* cubic LiCoO2 [#227]: r2SCAN+U, quasi-harmonic to first order orientation-averaged CLTE at 300 K calculated with r²SCAN+U 9.9 ppm/K, mean α_L (r²SCAN+U, 300–1000 K) 12.3 ppm/K, average Grüneisen parameter at 300 K (r2SCAN+U) 1.38, αK_T at 300 K from r²SCAN+U 4.99 MPa/K [measured: LiCoO2 (R-3m): linear thermal expansion coefficient 13 10⁻⁶/K (polycrystal, 95% dense, 323 to 673 K, dilatometry)]